First-principles data

A Br_Se center in ordered SnS₁.₅Se₀.₅ (R3̄m, no. 166) (1 in 4) was studied in r2SCAN+D3(BJ), where its substitution energy equals -0.2 eV.

The (112̄0) face of CoPtSi₄ (R3̄m, no. 166) (5.9 Å film) was studied in PBEsol, where its near-Fermi-level density of states (DOS, window half-width ≈ 0.2 eV) equals 0.484 states/eV per atom.

Within PBEsol, ordered Ge₀.₅Sn₀.₅C (R3m, no. 160) (remark: doubtful: it includes the strain energy of another functional's geometry) is found to have a formation energy of 0.7 eV atom⁻¹.

The (0 0 1) face of rock salt PbSe (Fm3̄m, no. 225) (15.3 Å film) was studied in HSE06@PBE, where its E_vac − E_CBM equals 3.7 eV. Experiment gives PbSe (Fm-3m) an electron affinity of 4.2 eV.

AlGa3As4 (Pm-3m) was studied in PBEsol, where its cell volume per atom equals 19 A^3/atom.

Within r2SCAN, the (101̄0) face of TaNb₅N₆ (P6̄2m, no. 189) (13.3 Å film) is found to have a specific surface energy of 3.2 J/m².

A 2D sheet of LuTaS₂Se₂ (Pm, no. 6) (1 layer) was studied in PBE+D3(BJ), where its formation energy equals -1.2 eV atom⁻¹.

A 2D sheet of WSSe (Cm, no. 8) (3 layers) was studied in HSE06@PBE, where its calculated energy band gap equals 1.6 eV. Experimentally, WSSe (P3m1) has an optical gap of 1.9 eV (film, 1 layer, 0 K, photoluminescence).

Within PBE, the (0 1 0) face of ordered Hf₀.₅Zr₀.₅O₂ (P2₁/m, no. 11) (3.6 Å film) is found to have an average nearest-neighbor distance of 1.995 angstrom, a film thickness (nucleus to nucleus) of 1.926 angstrom and a shortest interatomic distance d_min of 1.986 angstrom.

O3-KCrS₂ was studied in CHGNet 0.3.0 (machine-learned potential), where its cell volume per atom equals 21 A^3/atom. Experimentally, it has a volume of 19.99 Å³/atom (diffraction).

HfTi3S7O (Amm2) was studied in PBE, where its calculated energy band gap equals 0.0 eV.

Within PBEsol, a neutral v_Ta center in TaNbO₅ (Pmc2₁, no. 26) (28-atom cell) is found to have a mean outward relaxation of the nearest neighbours around the defect of 0.098 angstrom and a maximum change in position of a host atom of 0.545 angstrom.

A 2D sheet of InS (P6₃/mmc, no. 194) (2 layers) was studied in optB86b-vdW, where its ionization potential equals 6.3 eV.

Within r2SCAN+rVV10, the (1 1 0) face of rutile TiO₂ (P4₂/mnm, no. 136) (13.0 Å film) is found to have a calculated energy band gap of 2.5 eV. Measurements on bulk TiO2 (rutile, P42/mnm) find a band gap of 3.05 eV (crystalline).

As substituting for Si (next to 2 Si and 8 Ta) in Ta3WSi2 (C2) (8.33% As) was studied in RPBE, where its near-Fermi-level density of states (DOS, window half-width ≈ 0.4 eV) equals 0.632 states/eV per atom.

A 2D sheet of Hg₆Si₂O₇ was studied in HSE06@PBE, where its E_vac − E_CBM equals 3.2 eV.

A sheet of SnPt2S2Te2Se2 was studied in LDA, where its mixing energy relative to isostructural SnPt₂S₂Se₄ and SnPt₂S₂Te₄ sheets equals 2.559 meV atom⁻¹.

half-Heusler TiNiSi was studied in PBEsol, where its effective mass of electrons equals 0.85 m_e.

Ca₄CTeI₂ (C2/m, no. 12) was studied in PBE, where its cell length a equals 15.16 angstrom, its b equals 4.164 angstrom, its lattice parameter c equals 7.761 angstrom, its ρ_calc equals 3.815 g/cm^3, its average nearest-neighbor distance equals 2.797 angstrom and its conventional unit cell angle β equals 100.2 deg.

A Ga_Si center (site 1 of 2) in ordered Ge₀.₂₅Si₀.₇₅O₂ (C2, no. 5) (1 in 6) was studied in PBEsol, where its total spin magnetic moment of the cell equals 1 μ_B and its largest on-site spin moment equals 0.138 μ_B.

The (1 1 0) face of 3C-SiC (9.3 Å film, hydrogen-capped) was studied in rSCAN, where its ionization potential equals 5.3 eV.

Within PBEsol, the (101̄0) face of Ni₂In₃ (P3̄m1, no. 164) (11.3 Å film) is found to have a near-Fermi-level density of states (DOS, window half-width ≈ 0.2 eV) of 0.497 states/eV per atom.

Within PW91, the (1 0 0) face of In₆Al (C2/m, no. 12) (5.8 Å film) is found to have an electron work function of 4.0 eV.

Within PBE+D3(BJ), a 2D sheet of PbSn₃O₄ (Amm2, no. 38) (1 layer) is found to have an average nearest-neighbor distance of 2.213 angstrom, a thickness d from the bottommost to the topmost atom of 2.432 angstrom, a cell length a of 4.068 angstrom and a b of 7.249 angstrom.

ordered K₀.₆Na₀.₄Cl (Immm, no. 71) was studied in PBEsol, where its effective mass of electrons equals 0.42 m_e.

Within r2SCAN, In substituting for Hf in Hf2TiS6 (P-3m1) (25% In) (remark: doubtful) is found to have a total spin magnetic moment of the cell of 0.010 μ_B and a largest on-site spin moment of 0.003 μ_B.

Ga₃P₂As (P3m1, no. 156) was studied in PBE, where its calculated smallest valence-to-conduction band gap at the same k-point equals 1.502 eV.

Within r2SCAN, the (1 0 0) face of LaPd₂Ge₂ (I4/mmm, no. 139) (4.3 Å film) (remark: doubtful: it includes the strain energy of another functional's geometry) is found to have a specific surface energy of 1.2 J/m².

Within SevenNet-0 (machine-learned potential), L10 PdPt (P4/mmm, no. 123) is found to have a cell volume per atom of 16 A^3/atom.

The (112̄0) face of ScNbC₂ (R3̄m, no. 166) (4.8 Å film) was studied in PBEsol, where its specific surface energy equals 3.4 J/m².

Within BLYP+D3(BJ), the (1 1 0) face of LaSO (Cmce, no. 64) (5.4 Å film) is found to have an E_vac − E_CBM of 1.3 eV.

A sheet of BN (P-6m2) (3 layers) was studied in HSE06@PBE, where its calculated energy band gap equals 5.8 eV. Measurements on BN (P-6m2) find an optical gap of 5.83 eV (film, 1 layer, UV-vis absorption).